First-principles data

r²SCAN+D3(BJ) run on GeH3Br (space group #36) finished: volume = 17.3 Å³/atom
GFN1-xTB (tight binding) run on Pd7In (space group I4/mmm), at 2.5 GPa finished: volume = 15.6 Å³/atom
PET-MAD-S 1.6 (machine-learned potential) run on TaSiC2 (space group #156), biaxial ε∥ = -1.6%, (0001) plane finished: volume = 12.0 Å³/atom
GFN1-xTB (tight binding) run on NbCoNi2Si5 (space group #44) finished: volume = 15.0 Å³/atom
GGA-PBEsol run on CsPbI3 (space group Cmcm) finished: volume = 44.3 Å³/atom; vs experiment: CsPbI3 (Pnma): volume = 47.46 Å³/atom (295 K, diffraction)
SevenNet-l3i5 (machine-learned potential) run on Zr4FeAl2O (space group #164) finished: volume = 17.7 Å³/atom
MACE-MPA-0 (machine-learned potential) run on MgTiAg4 (space group #65) finished: volume = 17.9 Å³/atom
HSE06+D3(BJ) run on C3H20Cl2N2O5Pt (space group #2), at 2 GPa finished: volume = 8.1 Å³/atom; vs experiment: C3H20Cl2N2O5Pt (P-1) at ambient pressure: volume = 9.32 Å³/atom (150 K, diffraction)